First-principles data

formula & space group & case & functional & remark & volume per atom [Å^3/atom] & measured \\
\hline
ordered CuIn$_{0.5}$Ga$_{0.5}$S$_2$ & I-4, tetragonal & - & r2SCAN+D3(BJ)-ATM & - & 19.6 & - \\
6H-SiC & P6$_3$mc, hexagonal & - & DFT-PBEsol & - & 10.3 & volume 10.36 Å³/atom (6-layer polytype, diffraction) \\
ordered Ga$_{0.75}$Al$_{0.25}$P & P-4m2, tetragonal & +1.5% isotropic strain within the (001) plane & GFN1-xTB (tight binding) & - & 22.6 & - \\
Al4 Cu1 Ir1 Ta4 & Amm2, orthorhombic & - & DFT-PBEsol & - & 15.4 & - \\
Nb2Mo & P4/mmm & - & r2SCAN+SOC & - & 17.1 & - \\
Ag1 Co2 Zr2 & Immm, orthorhombic & +1.5% isotropic strain within the (001) plane & PET-OMat-S (machine-learned potential) & - & 16.8 & - \\
kesterite Cu2ZnSnSe4 & I-4 & - & r2SCAN+rVV10 & - & 22.8 & Cu2ZnSnSe4 (I-42m): volume 22.93 Å³/atom (diffraction) \\
Ce1 Co1 Ge3 & I4mm, tetragonal & ε_[100] = -0.5%, uniaxial & r2SCAN+SOC & - & 17.8 & unstrained Ce1 Co1 Ge3 (I4mm): volume 18.34 Å³/atom (diffraction) \\
Bi1 O6 Pb1 Pt1 & P312, trigonal & +2.4% isotropic strain within the (0001) plane & DFT-HSE06 & - & 13.9 & - \\
ordered Mg$_{0.2}$Zn$_{0.8}$S$_{0.2}$Se$_{0.8}$ & I-4m2, tetragonal & ε_[001] = -2%, uniaxial & DFT-r2SCAN & - & 22.6 & - \\
Al1 Au1 Ca1 & P-62m, hexagonal & - & HISS & - & 21.6 & - \\
Au5 Cr1 & C2/m, monoclinic & - & DFT-HSE06 & not the ground state & 17.4 & - \\
Hf1 S6 Ti1 Zr1 & P3m1, trigonal & ε_[11-20] = +0.75%, uniaxial & PET-OMat-S+D3(BJ) (machine-learned potential) & - & 20.7 & - \\
Rb3TeF & Pm-3m & - & DFT (LDA) & - & 31.0 & - \\
NbNi3 & Fmmm & - & PET-OMAD-S (machine-learned potential) & - & 11.9 & NbNi3 (Pmmn): volume 12.32 Å³/atom (diffraction) \\
Au3 S1 Se3 V1 & R3m, rhombohedral & - & DFT-r2SCAN & - & 26.5 & - \\
Cu7 Si1 & Fm-3m, cubic & ε_[110] = +1%, uniaxial & PET-OMAD-S (machine-learned potential) & - & 11.5 & - \\
Al7 Ti1 & Fm-3m, cubic & - & DFT-r2SCAN & - & 15.9 & - \\
Au1 Nb1 Zr2 & P4/mmm, tetragonal & - & MACE-MPA-0 (machine-learned potential) & - & 20.3 & - \\
Sc2AlGa & Fm-3m & - & DFT (LDA) & - & 17.8 & - \\
Ti3 W5 & Pm, monoclinic & - & DFT-PBEsol & - & 15.9 & - \\
BaCdAl & I4/mmm & - & DFT-HSE06 & - & 32.1 & - \\
Gd1 Ge2 In1 Pt1 & I-4m2, tetragonal & - & DFT-r2SCAN & - & 20.2 & - \\
InAlPAs & R3m & - & GFN1-xTB (tight binding) & - & 23.7 & - \\